{"compound": "Bi₂O₂S", "space_group": "Pnnm, orthorhombic", "system": "+0.5% uniaxial strain along [001]", "method": "PET-MAD-S 1.6 (machine-learned potential)", "remark": "without LO-TO splitting", "top zone-centre optical mode [cm⁻¹]": 535}
{"compound": "SSe₅Sn₂Zr", "space_group": "P3m1, trigonal", "method": "DD-r²SCANH", "calculated minimum vertical band gap [eV]": 1.768}
{"compound": "LaNRh₂Si₂", "space_group": "I4/mmm, tetragonal", "method": "DFT-r2SCAN", "c-axis resistivity scaling figure of merit (ρ_0λ) [10⁻¹⁶ Ω m²]": 16.75}
{"compound": "InRhSn", "space_group": "Ima2, orthorhombic", "method": "optB88-vdW", "remark": "doubtful: it includes the strain energy of another functional's geometry", "energy of mixing ΔE_mix (reference states: RhSn₂ and RhIn₂, both in space group I4/mcm) [meV per atom]": -1.202}
{"compound": "CdZn4S3Te2", "space_group": "R3m", "system": "at 2 GPa", "method": "DFT-r2SCAN", "remark": "without LO-TO splitting", "top zone-centre optical mode [cm⁻¹]": 344}
{"compound": "C₃GeSi₁₀", "space_group": "R3m, rhombohedral", "method": "MACE-MPA-0 (machine-learned potential)", "remark": "without LO-TO splitting", "top zone-centre optical mode [cm⁻¹]": 831}
{"compound": "O₂Ti(B)", "method": "DFT-PBEsol", "softest optical mode frequency at q = 0 (negative if unstable) [cm⁻¹]": 120.0, "ε_∞ (isotropic average)": 6.075, "isotropically averaged refractive index n(λ → ∞)": 2.465, "experimental value": "TiO2 (P42/mnm): electronic permittivity 6.34 (average over crystal directions); TiO2 (orthorhombic): refractive index 2.586 (293 K)"}
{"compound": "PSr", "space_group": "Immm, orthorhombic", "system": "on the lattice of SrAs", "method": "vdW-DF3-opt2", "softest optical mode frequency at q = 0 (negative if unstable) [cm⁻¹]": 104.5}
{"compound": "ordered BaPdTe₀.₇₅Se₀.₂₅", "space_group": "Imm2, orthorhombic", "method": "DFT-r2SCAN", "cell volume per atom [Å^3/atom]": 28.5}
{"compound": "AsBN₄Si", "space_group": "R3, rhombohedral", "method": "DD-RSH-CAM", "calculated band-gap energy [eV]": 6.63}
{"compound": "Ag₃Pt", "space_group": "Pm3̄m, cubic", "system": "+2% uniaxial strain along [111]", "method": "MS-PBEl", "DOS near E_F (about ±0.2 eV) [states/eV per atom]": 0.323, "mean Fermi speed [10⁵ m/s]": 8.586, "strain energy [meV per atom]": 2.684, "uniaxial stress (tension positive) [GPa]": 2.906}
{"compound": "CaMgLaAg", "space_group": "P4mm", "method": "DFT-HSE06", "cell volume per atom [Å^3/atom]": 29.4}
{"compound": "HgPb₂STe₂", "space_group": "P3̄m1, trigonal", "method": "SCAN", "DOS near E_F (about ±0.2 eV) [states/eV per atom]": 0.146}
{"compound": "Zn6MgS6Se", "space_group": "R3m", "method": "DFT-HSE06", "electron band mass [m0]": 0.20}
{"compound": "ordered Mg₀.₂₅Zn₀.₇₅O", "space_group": "P4̄m2, tetragonal", "method": "DFT (LDA)", "formation energy per atom [eV/atom]": -2.00}
{"compound": "NbSe₂Te₂W", "space_group": "P6̄m2, hexagonal", "method": "r²SCAN+rVV10", "softest optical mode frequency at q = 0 (negative if unstable) [cm⁻¹]": 21.09}